DFT results

## CdHgSSe (space group R3m), (11-20) surface, 6.5 Å film
DFT (PBE) results
calculated min. direct gap: 1.161 eV

## thallous chloride (space group Fm-3m), (001) slab, 16.3 Å film
DFT (PBEsol) results
calculated min. direct gap: 2.532 eV
observed: bulk TlCl (Pm-3m): smallest direct gap = 3.42 eV

## BAs (space group P3m1), sheet, 3 layers
rev-vdW-DF2 results
calculated min. direct gap: 0.566 eV
observed: bulk BAs (zinc blende, F-43m): smallest direct gap = 4.12 eV (300 K, spectroscopic ellipsometry)

## MoSTe (space group Cm), sheet, 1 layer
PBE0@PBE results
calculated min. direct gap: 2.591 eV